{"compound": "S1 Se1 W1", "system": "P-for-S substitution (P_S) in a sheet, substitution level 1/12", "method": "PET-OMat-S (machine-learned potential)", "substitution energy [eV]": 1.17}
{"compound": "triclinic ordered YIn0.5Ga4.5N6", "space_group": "P1", "method": "DFT (r2SCAN)", "remark": "doubtful", "hole mass (harmonic mean over directions) [m_e]": 3.299}
{"compound": "rhombohedral Mg1 S2 (11-20)", "space_group": "R-3m", "system": "5.9 Å thick film", "method": "vdW-DF-cx", "theoretical band gap [eV]": 1.10}
{"compound": "Ge2BiSbTe5", "space_group": "Cm", "method": "DFT (PBEsol)", "lattice constant a [Å]": 13.45, "lattice constant b [Å]": 6.059, "lattice constant c [Å]": 9.514}
{"compound": "KF", "space_group": "Fm-3m", "method": "DFT (PBEsol)", "mean electron mass [m_e]": 0.54}
{"compound": "trigonal ordered MoSSe0.5Te0.5", "space_group": "P3m1", "system": "Bi-for-Se substitution (Bi_Se) (site 1 of 2), substitution level 1/6", "method": "r2SCAN+rVV10", "remark": "doubtful", "net spin moment of the cell [μB]": 0.500, "largest spin moment on one atom [μB]": 0.086}
{"compound": "Ag2NiSn", "space_group": "P4/nmm", "system": "neutral Ag vacancy (13-fold site), 32-atom cell, from the pure elements", "method": "PET-MAD-S 1.6 (machine-learned potential)", "defect formation energy [eV]": 0.53}
{"compound": "orthorhombic GeS", "space_group": "Pnma", "system": "sheet, 1 layer", "observed": "GeS (Pnma): band gap 1.6 eV (nanostructure, 60 layers, absorption edge)", "method": "HSE06@PBE", "theoretical band gap [eV]": 2.27}